Q: What does r2SCAN+rVV10 give for VO₂F [Cc, No. 9]?
A: The calculated lowest direct bandgap is 2.26 eV.

Q: What does hybrid DFT (HSE06) give for KAuBr2 [I-42m]?
A: The calculated lowest direct bandgap is 3.64 eV and the calculated fundamental gap including spin–orbit effects is 2.90 eV.

Task: estimate the hybrid DFT (HSE06) result for RbSnSb [P63mc].
Answer: calculated lowest direct bandgap 0.69 eV

Task: estimate the DFT (r2SCAN) result for delafossite ScAgO₂ [R-3m, No. 166].
Answer: calculated lowest direct bandgap 3.26 eV

Q: What does hybrid DFT (HSE06) give for PbSr₂BaSe₄ [Pmmm, No. 47]?
A: The calculated lowest direct bandgap is 2.53 eV and the calculated fundamental gap including spin–orbit effects is 2.04 eV.

Q: What does hybrid DFT (HSE06) give for ordered Mg₀.₅Cd₀.₅SnO₃ [R3, No. 146]?
A: The calculated lowest direct bandgap is 3.63 eV, the ρ is 6.48 g/cm^3 and the formation energy ΔEcp relative to the most competing phases is 27 meV/atom.

Q: What does hybrid DFT (HSE06) give for RbHgAuSe2 [Pccm]?
A: The calculated lowest direct bandgap is 2.65 eV.

Q: What does hybrid DFT (HSE06) give for CaMg2F6 [P-31m]?
A: The calculated lowest direct bandgap is 9.64 eV.

Task: estimate the hybrid DFT (HSE06) result for TlICl [P2₁/c, No. 14].
Answer: calculated lowest direct bandgap 2.52 eV

Q: What does hybrid DFT (HSE06) give for anatase HfO2 [I41/amd]?
A: The calculated lowest direct bandgap is 6.39 eV.
As measured, HfO2 (phase not stated) has a smallest direct gap of 5.9 eV.

Q: What does r2SCAN+rVV10 give for λ-Ta₂O₅?
A: The calculated lowest direct bandgap is 2.68 eV.
As measured, Ta2O5 (Amm2) has a band gap of 4.0 eV (powder, diffuse reflectance).

Task: estimate the hybrid DFT (HSE06) result for HgCsSbSe₃ [Cmcm, No. 63].
Answer: calculated lowest direct bandgap 1.11 eV
Measurements on it find a band gap of 1.6 eV (powder, diffuse reflectance).

Q: What does r2SCAN+rVV10 give for CaNBr [C2/m]?
A: The calculated lowest direct bandgap is 0.91 eV.

Task: estimate the hybrid DFT (HSE06) result for WLuN₃ [Pna2₁, No. 33].
Answer: calculated lowest direct bandgap 2.22 eV and calculated fundamental gap including spin–orbit effects 2.21 eV

Task: estimate the hybrid DFT (HSE06) result for K2Se3 [Cmc21].
Answer: calculated lowest direct bandgap 1.62 eV

Task: estimate the hybrid DFT (HSE06) result for PbBr₂ [Pnnm, No. 58].
Answer: calculated lowest direct bandgap 3.44 eV
When PbBr2 (Pnma) is measured, the optical gap is 3.97 eV (8 K, polarized reflectance).